* Rb4AuI2Cl in P2/m, Se substitutional on Cl, substituted fraction x = 1/4: revM11 (remark: doubtful: differences from other cells or methods may come from unequal k-meshes, smearings or other settings) largest spin moment on one atom 0.524 μB
* TaNbN2 in P-3m1, neutral N interstitial, 36-atom cell: DFT-r2SCAN largest shift of a host atom 0.623 Å
* MnPdP in P4/nmm, neutral Mn vacancy, 24 atoms per supercell: DFT-HSE06 density of states within about 0.4 eV of the Fermi level 0.323 states/eV per atom, spin polarisation near the Fermi level 13.95 %, net spin moment of the cell 17.06 μB, largest spin moment on one atom 3.107 μB
* NiGa2Al in P2_1/m: r²SCAN-L density of states within about 0.4 eV of the Fermi level 0.266 states/eV per atom
* sinoite (Si2N2O), Nb substitutional on Si, substituted fraction x = 1/16: DFT (LDA) net spin moment of the cell 1 μB
* Hf2GeSiO8 in Cmm2, vanadium substitutional on Si, substituted fraction x = 1/4: DD-r²SCANH theoretical widest gap near the Fermi level 3.971 eV, theoretical gap between filled and empty levels 3.971 eV, net spin moment of the cell 1 μB, largest spin moment on one atom 0.876 μB
* Pb6Sn2Te3SSe4 in Cm: DFT-PBEsol formation energy -0.44 eV per atom
* CrMn5Fe2 in I4/mmm: DFT-r2SCAN (remark: doubtful: the cell may not be fully relaxed) density of states within about 0.4 eV of the Fermi level 0.947 states/eV per atom
* Sn2Ge5 in P1, neutral Sn vacancy (site 1 of 4), 28-atom cell, Sn-rich: DFT-HSE06 (remark: doubtful: it includes the strain energy of another functional's geometry) formation energy 2.60 eV
* ZrPS in P4/nmm: r²SCAN+SOC volume 17.0 Å³ per atom
* SnGe3Se3Te in R3m, (11-20) slab, 10.1 Å thin film: BEEF-vdW electron affinity 4.28 eV
* SrInGaS4 in I222: DFT-HSE06 volume 25.2 Å³ per atom
* BaSrPbV2O8 in R3m: WC (remark: doubtful: it includes the strain energy of another functional's geometry) formation energy -2.54 eV per atom
* Zr5TaGe4 in P4/m, Si substitutional on Ge, substituted fraction x = 1/12: DFT-HSE06 density of states within about 0.4 eV of the Fermi level 0.506 states/eV per atom
* melilite-type Sr2ZnGe2OS6: DFT-r2SCAN volume 23.1 Å³ per atom; vs measured: volume 22.92 Å³/atom (293 K, diffraction)
* PdNb2Se6 in C2/m: PET-MAD-S 1.6 (machine-learned potential) (remark: doubtful: it includes the strain energy of another functional's geometry) formation energy -0.81 eV per atom
* Mn2TiSe4 in Cm, (010) slab, 8.7 Å thin film: DFT-r2SCAN density of states within about 0.2 eV of the Fermi level 0.204 states/eV per atom, spin polarisation near the Fermi level 99.73 %, largest spin moment on one atom 4.502 μB
* Pd4Au in Immm, neutral Pd-on-Au antisite, Pd-rich environment, 35 atoms per supercell: DFT-r2SCAN formation energy 0.03 eV
* Sc2MoO6 in P4_2/mnm, neutral Sc-on-Mo antisite, 36 atoms per supercell, pure elements as reference: SOGGA (remark: doubtful: it includes the strain energy of another functional's geometry) formation energy 2.95 eV
* Ca3Mg2Al7 in C2/m: DFT-PBEsol density of states within about 0.4 eV of the Fermi level 0.425 states/eV per atom
* Cs2Al2P2S in C2/m, (010) slab, 7.9 Å thin film: DFT-HSE06 electron affinity 1.92 eV
* InAl3N2As2 in P3m1, (11-20) slab, 3.6 Å thin film: DFT-PBEsol surface energy 0.43 J/m²
* Pt2Si in P31m, Ca substitutional on Pt (4-fold site), substituted fraction x = 1/18: PET-OMat-S (machine-learned potential) substitution energy 0.28 eV
* BaV3O8 in P21/m: r²SCAN+D3(BJ)-ATM largest spin moment on one atom 0.701 μB